compound  symmetry  system  theory  remark  result  experimental value
LaRu3As2  P6/mmm  +0.8% biaxial strain in the (0001) plane  MACE-MPA-0 (machine-learned potential)  -  volume 18 Å³ per atom  -
TaVC2  No. 123  with the lattice vectors of TaNbC2  optB88-vdW  -  elastic Debye temperature 602.4 K  -
Hf3TaTi2N6  No. 12  -  r2SCAN  -  lattice constant a 9.872 Å; lattice constant b 4.423 Å; lattice constant c 6.245 Å; density 11.51 g/cm³; mean distance to the nearest neighbour 2.188 Å; β of the conventional cell 108.4 °  -
ZrTa2Mo3C6  No. 10  (001) biaxial strain, ε∥ = +2.4%, ε⊥ = 0  PBE  -  computed band gap 0.0 eV  -
AlN  No. 225  6 GPa  PBEsol  -  volume 8 Å³ per atom  AlN (P63mc) at ambient pressure: volume 10.43 Å³/atom (diffraction)
Y3ScCu4  No. 229  -  r²SCAN+SOC  -  density of states within about 0.2 eV of the Fermi level 0.608 states/eV per atom  -
PbSnSSe  Pmm2  +3% shear strain between [010] and [100]  r2SCAN  -  lowest optical phonon at the zone centre (negative if imaginary) -40.55 cm⁻¹  -
rock-salt CrN  No. 225  -  PET-OMat-S (machine-learned potential)  not the ground state  bulk modulus 200 GPa  bulk modulus 257 GPa (powder, 300 K, synchrotron X-ray diffraction in a large-volume press)
GaPb3  No. 194  +3% (0001) biaxial strain  SCAN  -  volume 29 Å³ per atom  -
Sc2Bi2Se3  R-3m  -  rev-vdW-DF2  -  volume 28 Å³ per atom  -
MnFeRh2  No. 123  -  PW91  -  density of states within about 0.4 eV of the Fermi level 0.857 states/eV per atom; largest spin moment on one atom 3.815 μB  -
Ge4SSe3  No. 6  uniaxial [001] strain of +0.5%  LDA  -  energy relative to the unstrained cell 0.113 meV/atom; uniaxial stress, positive in tension 0.338 GPa  -
SrZnSeTe  R3m  -  PBEsol  -  hole mass (harmonic mean over directions) 0.447 m_e  -
Hf5TiN6  No. 123  uniaxial [100] strain of -1%  PET-OMAD-S (machine-learned potential)  -  volume 11 Å³ per atom  -
Zr2Ir  No. 140  +1% (001) biaxial strain  LDA  -  density of states within about 0.2 eV of the Fermi level 1.150 states/eV per atom; energy relative to the unstrained cell 3.707 meV/atom; mean in-plane stress, positive in tension 2.975 GPa  -
Ta2NbCN2  No. 6  -  r2SCAN  -  mean distance from the Nb site to its 6 nearest neighbours 2.196 Å  -
CsKF2  No. 166  with the lattice vectors of CsAgF2  PW91  -  mean electron mass 0.44 electron masses  -
3R graphite (C)  -  -1% (0001) biaxial strain  LDA  -  volume 8 Å³ per atom  unstrained C (R-3m): volume 8.74 Å³/atom (diffraction)
In3GaP2As2  No. 8  +1.6% (010) biaxial strain  PBE  -  volume 27 Å³ per atom  -
Zn2AsBr  No. 160  uniaxial [11-20] strain of +2.25%  LDA  -  energy relative to the unstrained cell 2.170 meV/atom; uniaxial stress, positive in tension 1.389 GPa  -
HfNb7C2N6  Pmm2  -  PET-OMat-S (machine-learned potential)  -  energy of formation -0.9 eV per atom  -
RhAl  No. 166  -  PBE  -  volume 14 Å³ per atom  -
InGaAl2O6  No. 146  -  MACE-MPA-0 (machine-learned potential)  -  shear modulus (Hill average) 94.86 GPa; Young's modulus (Hill average) 244.9 GPa; elastic constant C11 357.0 GPa; elastic constant C12 149.7 GPa; elastic constant C13 108.6 GPa; elastic constant C33 319.2 GPa  -
AgCu7O4  P2/m  +1.5% biaxial strain in the (010) plane, other dimensions held  PBEsol  -  energy relative to the unstrained cell 3.864 meV/atom; mean in-plane stress, positive in tension 3.290 GPa  -